DFT results

Formula & Space group & Case & Theory & Remark & Result & experimental value \\
\hline
O2 Si1 & #19 & ε_biax = -0.75% in the (100) plane & PBE & - & lattice parameter a 7.080 Å; b-axis lattice constant 7.133 Å; unit-cell parameter c 7.134 Å; density 2.215 g/cc; mean nearest-neighbour (NN) spacing 1.626 Å; d_min(O–first shell) 1.626 Å & O2 Si1 (P212121): a = 7.09, b = 7.22, c = 7.3 Å (diffraction, on the paper's own axes); unstrained O2 Si1 (β-tridymite, P212121): density 2.239 g/cm³ (428 K) \\
ScVMo2 & P2/m & +3% biaxial strain in the (010) plane & PET-MAD-S 1.6 (machine-learned potential) & - & energy relative to the unstrained structure 16.01 meV atom⁻¹; mean in-plane stress σ∥ (positive = tensile) 4.976 GPa & - \\
Ge1 Hf4 O16 Si2 Sn1 & #115 & ε_biax = -0.75% in the (001) plane & PBE & - & out-of-plane strain ε⊥ for the (001) orientation 0.556 % & - \\
C1 N1 Zr2 & #123 & - & r2SCAN & - & average volume per atom 12.6 Å^3/atom & - \\
Au2PbP2 & Cmcm & -1.5% biaxial strain in the (010) plane & PBE & - & longest P bond length in the first coordination shell 2.376 Å; out-of-plane strain ε⊥ for the (010) orientation 0.777 % & - \\
ordered Ge0.25Si0.75 & #146 & - & HSE06@PBE & - & computed bandgap energy 0.95 eV & - \\
Hf1 O6 Sr2 Ti1 & #38 & ε_biax = +3% in the (001) plane & r2SCAN & doubtful & average electron effective mass 2.98 m_0 & - \\
Sb8 Te9 & #166 & under uniaxial strain of +2% in the [11-20] direction, other dimensions fixed & revPBE+D3(BJ) & - & energy relative to the unstrained structure 3.376 meV atom⁻¹; axial stress under uniaxial loading (tensile positive) 1.728 GPa & - \\
alpha-PbO2-type GeO2 & Pbcn & - & r²SCAN+D3(BJ) & without LO-TO splitting & highest phonon wavenumber at q = 0 (without LO–TO splitting) 829 cm-1 & GeO2 (rutile-type, P42/mnm): highest zone-centre phonon 873 cm⁻¹ (300 K, micro-Raman spectroscopy) \\
Cd1 Mn1 Te2 & #65 & ε_biax = -1% in the (100) plane & PBE & - & lattice parameter a 8.341 Å; b-axis lattice constant 11.84 Å; unit-cell parameter c 4.223 Å; density 6.728 g/cc; mean nearest-neighbour (NN) spacing 2.961 Å; d_min(Mn–first shell) 2.961 Å & - \\
GeBi4Te7 & P-3m1 & +2.25% shear strain between [1-100] and [0001] & PBE0 & - & computed bandgap energy 1.29 eV & unstrained GeBi4Te7 (P-3m1): band gap 0.21 eV (electrical resistivity) \\
ordered FeSn0.25Si0.75 & #146 & under uniaxial strain of +1% in the [0001] direction, other dimensions fixed & PBE & - & DOS within ~0.2 eV of EF 0.832 states/eV per atom; spin polarisation in the vicinity of the Fermi level -74.94 %; largest local spin magnetic moment μ_spin 1.547 μB; energy relative to the unstrained structure 1.036 meV atom⁻¹; axial stress under uniaxial loading (tensile positive) 2.866 GPa & - \\